| crystal | space group | system | functional | remark | result | measured |
|---|---|---|---|---|---|---|
| BaC | Amm2, no. 38 | - | r2SCAN+rVV10 | - | ρ_calc 4.28 g/cc; energy of cohesion 5.01 eV per atom; density of states at the Fermi level 0.464 per eV per atom | - |
| GaCoGeO5 | P-1, no. 2 | - | r2SCAN+U | - | ρ_calc 5.81 g/cc; signed distance to the hull of all other phases (positive above) 31 meV/atom | - |
| WBa3O6 | Fm-3m, no. 225 | (311) slab | r²SCAN | perhaps lowered by a distortion | γ_surf 0.85 J/m² | - |
| MnNb7S4 | P4mm | - | r2SCAN+rVV10 | - | net magnetic moment μ 0.21 μB per atom | - |
| AgGeSiTe4 | P2/c, no. 13 | nonmagnetic calculation | r2SCAN+rVV10 | - | volume 31.5 Å³/atom | - |
| Ca5CAs2 | P-62m, no. 189 | - | r²SCAN | - | volume 27.6 Å³/atom | - |
| Be3Bi2Cl12 | Amm2, no. 38 | - | rev-vdW-DF2 | - | formation energy per atom -1.34 eV per atom | - |
| Al8Pd4NiFe3 | Pm-3m, no. 221 | - | r2SCAN+rVV10 | - | formation energy per atom -0.62 eV per atom | - |
| Cs8CrO5N9F | P1, no. 1 | (010) slab, nonmagnetic calculation | r2SCAN+rVV10 | perhaps lowered by a distortion | γ_surf 0.29 J/m² | - |
| Zr2GeO2 | P-1 | - | r²SCAN | - | ρ_calc 6.15 g/cc; signed distance to the hull of all other phases (positive above) 52 meV/atom; energy of cohesion 6.73 eV per atom; density of states at the Fermi level 0.13 per eV per atom | - |
| AlZnIr4Fe2 | P4/mmm, no. 123 | (112) slab | r²SCAN | - | γ_surf 2.46 J/m² | - |
| Ni2Cu2BaF12 | Pn-3, no. 201 | - | r2SCAN+U | - | ρ_calc 4.33 g/cc; signed distance to the hull of all other phases (positive above) 55 meV/atom | - |
| FeO(OH)·H2O | P21/c, no. 14 | - | r2SCAN+U+rVV10 | - | ρ_calc 3.53 g/cc; signed distance to the hull of all other phases (positive above) 50 meV/atom | density = 3120 kg/m³ (monoclinic) |
| Ga2CuMn4Hf2C3 | Cmcm, no. 63 | - | r²SCAN | - | shear modulus 104 GPa; Young's modulus (Y) 243 GPa | - |
| gamma-MoC | P-6m2 | - | r²SCAN | - | shear modulus 254.1 GPa; Young's modulus (Y) 618 GPa | - |
| CrV2C2 | I4/mmm, no. 139 | - | r²SCAN | - | signed distance to the hull of all other phases (positive above) 45 meV/atom; density of states at the Fermi level 0.43 per eV per atom | - |
| AlIrHf | Pnma, no. 62 | - | r²SCAN | - | volume 17.0 Å³/atom | - |
| ScGdO3 | Pnma, no. 62 | - | r²SCAN | - | B0 177 GPa | - |
| ZnMn3N | P21/m, no. 11 | - | r²SCAN | - | maximum magnetic moment on an individual atom 3.31 μ_B; magnetic polarization J 0.00 T; magnitude of the spin polarization at the Fermi level 0.00 %; ferromagnetic stabilization energy relative to the lowest competing magnetic order -71 meV per magnetic atom | ZnMn3N (phase not stated): ordered moment = 0.61 μB (for Mn, 4.2 K, first of two Mn sublattices, neutron diffraction) |
| L10 RhV | - | (101) slab | r²SCAN | - | γ_surf 2.51 J/m² | - |
| IrO2H | Pmn21, no. 31 | (010) slab | r2SCAN+rVV10 | - | γ_surf 1.87 J/m² | - |
| K2O | P42/mnm, no. 136 | - | r²SCAN | - | volume 25.6 Å³/atom | K2O (Fm-3m): volume = 22.22 Å³/atom (diffraction) |
| Be2ZnSi3N6 | Pm, no. 6 | - | r²SCAN | - | electronic dielectric permittivity εel (r2SCAN meta-GGA) 4.49 | - |
| ilmenite NbNaO3 | - | - | GGA-PBEsol | - | net magnetic moment μ 0.00 μB per atom | - |